Simulation summary

- tetragonal In₅As₄Sb in I-4m2, ε_[001] = +2.4%, uniaxial: SOGGA (remark: without LO-TO splitting) highest Γ-point phonon frequency 220 cm⁻¹
- monoclinic KVBr₆ in C2/m: PBEsol (remark: without LO-TO splitting) highest Γ-point phonon frequency 240 cm⁻¹
- B1 NaBr, [110]–[001] shear strain: +2.25%: PBEsol (remark: without LO-TO splitting) highest Γ-point phonon frequency 139 cm⁻¹; vs measured: NaBr (Fm-3m): highest zone-centre phonon = 135 cm⁻¹ (film, far-infrared transmission)
- hexagonal PbTe in P6₃/mmc, biaxial ε_∥ = +2.4%, (11-20) plane: LDA (remark: without LO-TO splitting) highest Γ-point phonon frequency 107 cm⁻¹; vs measured: unstrained PbTe (rocksalt, Fm-3m): highest zone-centre phonon = 25.81 cm⁻¹ (single crystal, 100 K, inelastic neutron scattering)
- tetragonal HfTiZn in P4/nmm: MACE-MPA-0 (machine-learned potential) (remark: without LO-TO splitting) highest Γ-point phonon frequency 257 cm⁻¹
- CuAu-ordered CuInS₂ in P-4m2, biaxial ε_∥ = +0.5%, (001) plane: PET-MAD-S 1.6+D3(BJ) (machine-learned potential) (remark: without LO-TO splitting) highest Γ-point phonon frequency 310 cm⁻¹; vs measured: unstrained CuInS2 (I-42d): highest zone-centre phonon = 328 cm⁻¹ (infrared spectroscopy)
- trigonal LaSc₂NO₂ in P-3m1: HSE06 (remark: without LO-TO splitting) highest Γ-point phonon frequency 575 cm⁻¹
- cubic MgInGa₄S₈ in F-43m, -3% strain along [111], no Poisson relaxation: PBEsol (remark: without LO-TO splitting) highest Γ-point phonon frequency 391 cm⁻¹
- rhombohedral ZnCrF₆ in R-3, ε_[0001] = -1.2%, uniaxial: MACE-MPA-0 (machine-learned potential) (remark: without LO-TO splitting) highest Γ-point phonon frequency 570 cm⁻¹
- cubic LiTiPdAl in F-43m: PET-OMAD-S (machine-learned potential) (remark: without LO-TO splitting) highest Γ-point phonon frequency 435 cm⁻¹
- tetragonal Ti₃Mn₂Fe in P4/mmm, biaxial ε_∥ = +3%, (001) plane: GAM (remark: doubtful; without LO-TO splitting) highest Γ-point phonon frequency 240 cm⁻¹
- InAl2PAs2 in I-4m2: LDA (remark: without LO-TO splitting) highest Γ-point phonon frequency 404 cm⁻¹